compound; symmetry; system; theory; remark; maximum zone-center phonon frequency (no LO-TO splitting) [cm⁻¹]; expt.
cubic perovskite LaO₃Ti; -; -; PET-OMat-S (machine-learned potential); without LO-TO splitting; 609; LaO3Ti (Pnma): highest zone-centre phonon = 655 cm⁻¹ (300 K, polarized micro-Raman)
C₈H₆I₄; P1̄, #2; -; r²SCAN+D3(BJ); without LO-TO splitting; 3183; -
AgHfRhSn; F4̄3m, #216; -; hybrid DFT (HSE06); without LO-TO splitting; 149; -
Na2InBO4; I-4; -; SevenNet-l3i5 (machine-learned potential); without LO-TO splitting; 795; -
C₂₆H₁₆; P1̄, #2; P = 0.5 GPa; r²SCAN+D3(BJ); without LO-TO splitting; 3195; -
LiSmAu2P2; P-3m1; -; PET-OMat-S (machine-learned potential); without LO-TO splitting; 261; -
MgZrBi; P4/nmm; -; DFT-PBEsol; without LO-TO splitting; 237; -
InOTe₂Y; P4/nmm, #129; -; MACE-MPA-0 (machine-learned potential); without LO-TO splitting; 453; -
β-B₂BaO₄; -; uniaxially strained by +1% along [0001]; DFT (r2SCAN); without LO-TO splitting; 1548; -
C₅H₅BrNO₄Re; P1̄, #2; P = 2 GPa; r²SCAN+D3(BJ); without LO-TO splitting; 3371; -
ordered Hg₀.₅Cd₀.₅Se₀.₅Te₀.₅; Pmn2₁, #31; -; SevenNet-l3i5 (machine-learned potential); without LO-TO splitting; 165; -
Au2CuSn; R3m; -; hybrid DFT (HSE06); without LO-TO splitting; 170; -
Bi₂GaPb; Fm3̄m, #225; -; AM05; without LO-TO splitting; 76; -
Cs₂Se₅; C2/m, #12; -; hybrid DFT (HSE06); without LO-TO splitting; 285; -
K₂O₄U; Cmmm, #65; -; DFT-PBEsol; without LO-TO splitting; 693; -
HgPb₃S₃Se; R3m, #160; -; SevenNet-l3i5 (machine-learned potential); without LO-TO splitting; 224; -